formula, symmetry, case, measured, theory, remark, result
In, -, "(110) thin film, approx. thickness 15 Å, Sb instead of the outermost In", -, r2SCAN, -, electron work function 4.7 eV
ordered Si₀.₅Ge₀.₃₇₅Sn₀.₁₂₅, R3m, "neutral interstitial Sn (Snᵢ), 32-atom simulation cell", -, PBE, -, largest displacement magnitude among host-lattice atoms 2.135 angstrom
ordered Ga₀.₂Al₀.₈As, I-4, "(100) surface, 13.5 Å thin film", -, PBEsol, -, ionization potential (IP) 5.0 eV
CaBa₂F₆, P-3m1, -, -, PBEsol, -, electron band mass 0.50 m_0
rocksalt NaF, -, "Ag substitutional on Na (Ag_Na), sublattice concentration 1/16", undoped NaF (Fm-3m): band gap 11.5 eV (approximate), HSE06@PBE, -, computed largest eigenvalue gap in the neighborhood of the Fermi level 5.290 eV; computed gap between the highest occupied and lowest unoccupied levels 5.290 eV
Ga2In2AsSb3, Cm, -, -, PBEsol, doubtful, polycrystalline shear modulus in the Voigt-Reuss-Hill approximation 25.89 GPa; E_Hill 66.19 GPa; VRH Poisson's ratio 0.278; empirical Vickers hardness estimate 3.910 GPa; longitudinal sound speed in the polycrystalline material 3.872 km/s; vt (polycrystal) 2.147 km/s
NbW3, Cmmm, "(010) surface, 6.7 Å film", -, PET-OMat-S (machine-learned potential), -, surface energy per unit area 3.0 J/m²
α-TeI, -, "isolated sheet, 2-layer stack", "bulk TeI (α, P-1): optical gap 1.32 eV (optical)", LDA, -, computed lowest direct band-gap energy E_dir 0.485 eV
Ga₃PdLa, I-4m2, "(100) surface, 8.5 Å thin film", -, vdW-DF-cx, -, electron work function 3.8 eV
ordered MoS₁.₅Se₀.₅, Pm, "neutral vacant Se site (Va_Se), 36 atoms per supercell, pure elements as reference", -, r²SCAN+D3(BJ), -, formation enthalpy 2.8 eV
B27 TiSi, -, "Ge substitutional on Si (Ge_Si), sublattice concentration 1/16", -, PBEsol, -, mean density of states in a window of roughly ±0.4 eV centred on EF 0.402 states/eV per atom
ScAlO3, C2/m, -, "ScAlO3 (Pnma): volume 9.30 Å³/atom (283 K, diffraction)", MACE-MPA-0 (machine-learned potential), -, average volume per atom 11 Å3/atom
LaNi2As2, I4/mmm, -, -, PET-OMat-S (machine-learned potential), -, average volume per atom 17 Å3/atom
HfGeO₄, C2/c, "neutral antisite Ge on the Hf sublattice (Ge_Hf), 24 atoms per supercell, pure elements as reference", -, rSCAN, doubtful: it includes the strain energy of another functional's geometry, formation enthalpy 8.7 eV
ordered BiSbSe₀.₅S₀.₅Te₂, Cm, "isolated sheet, 1-layer slab", -, PBE+D3(BJ), -, direction-averaged hole mass mh (harmonic mean) 0.423 m_0
Ge₂BiSb₃Te₈, Pm, -, -, r2SCAN, doubtful: the gap is so narrow that the bands may be inverted, direction-averaged hole mass mh (harmonic mean) 0.202 m_0
Heusler FeCo₂Ge, -, "(110) surface, 4.0 Å thin film", -, PBEsol, -, average nearest-neighbor distance 2.354 angstrom; vertical distance between the film's topmost and bottommost nuclei 2.251 angstrom; minimum interatomic distance 2.329 angstrom
FeCo, C2/m, "(100) surface, 16.9 Å thin film", -, PBE, -, electron work function 4.0 eV
HfSiC₂, R3m, "(11-20) surface, 8.2 Å thin film", -, PET-OMAD-S (machine-learned potential), -, surface energy per unit area 1.5 J/m²
Hf₃WSe₈, Pmm2, "Bi substitutional on Se (Bi_Se) (site 4 of 4), sublattice concentration 1/16", -, r2SCAN, -, mean density of states in a window of roughly ±0.4 eV centred on EF 0.449 states/eV per atom
TeSe, P4/mmm, -, -, PBEsol, -, average volume per atom 27 Å3/atom
hafnon (HfSiO₄), -, "(110) surface, 7.0 Å thin film", -, HSE06@PBE, -, ionization potential (IP) 9.1 eV
RbTlTe, Pnma, "(010) surface, 10.2 Å film", -, PET-OMat-S (machine-learned potential), -, surface energy per unit area 0.1 J/m²
NiPtV, C2/c, "(001) surface, 4.3 Å thin film", -, AM05, doubtful: it includes the strain energy of another functional's geometry, surface energy per unit area 2.2 J/m²
WN2, P63/mmc, "(11-20) surface, 8.8 Å film", -, SevenNet-0 (machine-learned potential), -, surface energy per unit area 1.5 J/m²
CdSn5S6, Pm, "neutral Cd-on-Sn antisite (site 3 of 5), 24-atom cell, from the pure elements", -, r2SCAN, doubtful: it includes the strain energy of another functional's geometry, formation enthalpy 0.1 eV
ordered Si₂.₅Ge₁.₅C, I-4m2, -, -, PBE, -, mean density of states in a window of roughly ±0.2 eV centred on EF 0.125 states/eV per atom
ordered PtGe₀.₅Si₀.₅, Pmc2₁, "(010) surface, 6.0 Å thin film", -, LDA, -, electron work function 5.0 eV
InTi₃O₆, R3, -, -, RPBE, doubtful: it includes the strain energy of another functional's geometry, formation energy -2.3 eV/atom
rocksalt PbSe, -, "(110) surface, 11.0 Å thin film", -, r2SCAN, doubtful: it includes the strain energy of another functional's geometry, surface energy per unit area 0.5 J/m²
orthorhombic MnCoSi, Pnma, -, -, LDA, -, magnetic moment 1.0 μ_B/atom
GaN, -, -, band gap 3.39 eV (300 K), PBE0@PBE, -, computed band-gap energy 3.9 eV